First-principles data

With r2SCAN, we obtain for a Zn substitutional on Fe in FeYC (P4_2/mmc) (1 in 8) an a-axis length of 3.702 Å, a cell parameter along the c axis of 6.919 Å, a mean dopant-site bond length (CN = 2) of 1.887 Å and a lattice volume change on a per-atom basis of 0.532 %. Calculations on an Au substitutional on Pd (site 2 of 5) in ZnPd14Sc (P4/mmm) (7.14% Au) with r2SCAN yield an a-axis length of 5.552 Å, a cell parameter along the c axis of 7.878 Å, a mean dopant-site bond length (CN = 12) of 2.794 Å and a lattice volume change on a per-atom basis of 1.152 %. With r2SCAN, we obtain for a Pd substitutional on Au in Au2Ni (I4/mmm) (1 in 18) an a-axis length of 2.874 Å, a cell parameter along the c axis of 10.99 Å, a mean dopant-site bond length (CN = 12) of 2.792 Å and a lattice volume change on a per-atom basis of -0.055 %. Calculations on a Rh substitutional on Pt (site 1 of 2) in Pt3VS8 (P-3m1) (1 in 9) with r2SCAN+D3(BJ) yield an a-axis length of 3.508 Å, a cell parameter along the c axis of 20.13 Å, a mean dopant-site bond length (CN = 6) of 2.356 Å and a lattice volume change on a per-atom basis of -2.881 %. With r2SCAN, we obtain for a Fe substitutional on Ni in Ga6Ni2Co (P-3m1) (1 in 8) an a-axis length of 4.001 Å, a cell parameter along the c axis of 9.653 Å, a mean dopant-site bond length (CN = 8) of 2.477 Å and a lattice volume change on a per-atom basis of 0.596 %. With HSE06, we obtain for an Ir substitutional on Ge (site 1 of 2) in GeS2 (Fdd2) (16.7% Ir) an a-axis length of 10.62 Å, a b of 23.13 Å, a cell parameter along the c axis of 8.782 Å, a mean dopant-site bond length (CN = 4) of 2.279 Å and a lattice volume change on a per-atom basis of 3.402 %. With r2SCAN, we obtain for a La substitutional on Y (next to 3 P and 3 Te) in Y8P3Te4Se (R-3m) (1 in 16) an a-axis length of 8.310 Å, a cell parameter along the c axis of 21.23 Å, a mean dopant-site bond length (CN = 6) of 3.067 Å and a lattice volume change on a per-atom basis of 1.176 %. With HSE06, we obtain for Te substituting for S (site 4 of 4) in In3GaS4 (Pm) (1 in 16) an a-axis length of 5.139 Å, a b of 3.899 Å, a cell parameter along the c axis of 10.30 Å, a mean dopant-site bond length (CN = 3) of 2.736 Å and a lattice volume change on a per-atom basis of 3.171 %. With HSE06, we obtain for CaSnO3 (R-3) an a-axis length of 5.492 Å, a cell parameter along the c axis of 15.33 Å, a volumetric mass density of 5.145 g/cm^3, a mean nearest-neighbour (NN) spacing of 2.098 Å and a shortest nearest-neighbor distance of 2.050 Å. As measured, it has a = 5.487, c = 15.287 Å (diffraction). As measured, CaSnO3 (perovskite type, Pnma) has a density of 5.572 g/cm³ (X-ray cell volume). Calculations on FePdNi4 (C2/m) with PBEsol yield an a-axis length of 7.968 Å, a b of 3.534 Å, a cell parameter along the c axis of 5.083 Å, a volumetric mass density of 9.727 g/cm^3, a mean nearest-neighbour (NN) spacing of 2.470 Å and a conventional unit cell angle β of 108.7 °. Calculations on a Sn substitutional on Zn in ZnAg3Y4 (P4/mmm) (1 in 4) with r2SCAN yield an a-axis length of 3.610 Å, a cell parameter along the c axis of 14.60 Å, a mean dopant-site bond length (CN = 8) of 3.172 Å and a lattice volume change on a per-atom basis of 1.196 %. Calculations on AgAuTiMg (F-43m) with r2SCAN yield an a-axis length of 6.497 Å.